Calculated properties

| Crystal | Space group | System | Functional | Remark | Calculated band gap Eg [eV] | experiment |
|---|---|---|---|---|---|---|
| MoSnSe4 | P3m1 | - | r2SCAN+rVV10 | - | 0.00 | - |
| ScInAlN3 | I4mm | +1% uniaxial strain along [110] | LDA | - | 0.77 | - |
| tetragonal PbTiO3 | P4mm | +3% uniaxial strain along [100] | r2SCAN | - | 2.29 | - |
| CdZn3S2Se2 | P3m1 | -3.6% biaxial strain in the (0001) plane, other dimensions held | WC | - | 0.69 | - |
| Al4P2AsSb | P-42m | -2.4% uniaxial strain along [110] | GW (G₀W₀@PBE) | - | 0.93 | - |
| SrCaHfIrO6 | I-4 | - | r2SCAN | - | 0.00 | - |
| Al3GaO6 | R32 | - | PBEsol | - | 4.74 | Al3GaO6 (alloy, R-3c): band gap = 7.88 eV (film, XPS energy-loss onset) |
| bulk Janus 3R-MoSSe | - | - | HSE06@PBE | - | 1.14 | MoSSe (P3m1): band gap = 1.96 eV (film, 1 layer, 13 K, scanning tunnelling spectroscopy) |
| Ti2ZrPb3O9 | Pmm2 | - | PBEsol | - | 2.02 | - |
| ZnMnO2 | P-6m2 | - | LDA | not the ground state | 0.00 | - |
| HfSi2O6 | C222 | +1% uniaxial deformation along [010] | HSE06@PBE | - | 6.61 | - |
| Hf3GeO8 | P-43m | - | HSE06@PBE | - | 6.22 | - |
| Ge4Te3Se | - | sheet | HSEsol | - | 1.27 | - |
| TaMoS4 | P-6m2 | at 0.5 GPa | r2SCAN+D3(BJ)-ATM | - | 0.00 | - |
| Al2LuLaO6 | R32 | - | PBE+D3 | - | 4.82 | - |
| TiHfBa3O7 | I4mm | - | PBE0 | - | 4.03 | - |